Sc6RhTe2 (P-62m): calculated and measured properties

### Band gap
| source | value | notes |
|---|---|---|
| r2SCAN+rVV10 | 0.00 eV | calculated |
| LDA | 0.00 eV | calculated |
| GGA-PBEsol | 0.00 eV | calculated |
| r²SCAN | 0.00 eV | calculated |
| GGA-PBE | 0.00 eV | calculated |
| measured | 0 eV | a metal, no gap |

### Lattice constant c
| source | value | notes |
|---|---|---|
| GGA-PBEsol | 3.73 Å | calculated |
| measured | 3.808 Å | polycrystal, 295 K, powder X-ray diffraction |
| measured | 3.838 Å | diffraction |

### Lattice constant a
| source | value | notes |
|---|---|---|
| GGA-PBEsol | 7.705 Å | calculated |
| measured | 7.74 Å | polycrystal, 295 K, powder X-ray diffraction |

### Volume
| source | value | notes |
|---|---|---|
| r²SCAN | 22.04 Å³/atom | calculated |
| GGA-PBEsol | 21.31 Å³/atom | calculated |
| r2SCAN+rVV10 | 21.79 Å³/atom | calculated |
| SevenNet-l3i5 (machine-learned potential) | 22.22 Å³/atom | calculated |
| GGA-PBE | 22.19 Å³/atom | calculated |
| measured | 22.00 Å³/atom | diffraction |